1. rubidium molybdate in Fd-3m: DFT (r2SCAN) orientationally averaged effective hole mass (harmonic average) 3.038 m_0
2. hexagonal boron nitride, +2.4% equibiaxial strain in (0001): r2SCANh theoretical energy band gap 4.66 eV [measured: unstrained BN (hexagonal, P63/mmc): band gap = 5.96 eV (indirect)]
3. TiSSe, nanosheet: DFT (PBEsol) work function Φ 5.61 eV
4. ScInN2 in P4/mmm: DFT (PBEsol) ΔEf -0.91 eV atom⁻¹
5. MgCdSeTe in P3m1: DFT (LDA) V/N 30.0 Å³ per atom
6. Rb4PtPdF12 in R-3m, -2.4% equibiaxial strain in (0001): rev-vdW-DF2 energy relative to the unstrained structure 2.888 meV/atom, direction-averaged in-plane stress σip (positive for tension) -1.114 GPa
7. zinc-blende SnGe: WC (remark: doubtful: it includes the strain energy of another functional's geometry) energy per atom referenced to the P2/c structure -70.25 meV/atom
8. H2CoSeO5 in C2/c, -1% biaxial strain in the (001) plane: PET-OMat-S (machine-learned potential) V/N 11.1 Å³ per atom
9. LiRuIn2 in Fm-3m: PBEsol+SOC theoretical energy band gap 0.00 eV
10. zinc-blende AlP in F-43m: GFN1-xTB (tight binding) V/N 21.5 Å³ per atom
11. PtGeSTe in R3m: PET-OMat-S (machine-learned potential) V/N 20.7 Å³ per atom
12. NaCrTeS4 in P2/m: PET-OMat-S (machine-learned potential) Hill shear modulus 18.60 GPa, E_VRH 47.04 GPa, VRH Poisson's ratio 0.265, aggregate compressional wave velocity VP 4.207 km s⁻¹, polycrystalline transverse sound velocity 2.381 km s⁻¹, Debye temperature derived from elastic moduli 273.6 K
13. In4NP2Sb in P-4m2, under +6.75% shear between [001] and [100]: DFT (r2SCAN) energy relative to the unstrained structure 13.05 meV/atom, σ_shear 2.499 GPa
14. indium antimonide in P4/nmm: PET-MAD-S 1.6 (machine-learned potential) (remark: doubtful: it includes the strain energy of another functional's geometry) ΔEf 0.00 eV atom⁻¹ [measured: InSb (F-43m): formation enthalpy = -30.5 kJ/mol]
15. MgHg5S6 in Cm: PET-OMat-S (machine-learned potential) (remark: without LO-TO splitting) top zone-centre optical mode 316 cm-1
16. Cs2FeCdSi6N6 in Fm-3m: DFT (LDA) orientationally averaged effective hole mass (harmonic average) 0.652 m_0
17. Mn2SeTe in R3m, treated as non-magnetic: DFT (PBEsol) (remark: doubtful) electronic density of states near the Fermi level (within about 0.4 eV) 1.599 states/eV per atom
18. NbC in P-6m2: SCAN electronic density of states near the Fermi level (within about 0.2 eV) 0.803 states/eV per atom, average electron speed at the Fermi level 3.726 10⁵ m/s
19. 4H-tin disulfide, +0.8% equibiaxial strain in (0001): PBE+D3 energy relative to the unstrained structure 1.283 meV/atom, direction-averaged in-plane stress σip (positive for tension) 1.090 GPa
20. RuPdNi2Ge4 in Pm: DFT (r2SCAN) V/N 14.4 Å³ per atom
21. bismuth-I, -1.5% equibiaxial strain in (0001): vdW-DF (remark: without LO-TO splitting) top zone-centre optical mode 117 cm-1 [measured: unstrained Bi (rhombohedral, R-3m): highest zone-centre phonon = 90 cm⁻¹ (single crystal, 300 K, Raman scattering)]
22. BaMnPd2 in P4/mmm, fixed BaMnAu2 cell: DFT (PBEsol) mean nearest-neighbor separation 2.897 angstrom, avg. NN distance at the Pd site (5 neighbors) 2.763 angstrom
23. Pt3PdGeSi3 in Pm, at p = 16 GPa: TPSS electronic density of states near the Fermi level (within about 0.2 eV) 0.218 states/eV per atom
24. Sr2TiZrO6 in P4/mmm: DFT (PBE) V/N 13.4 Å³ per atom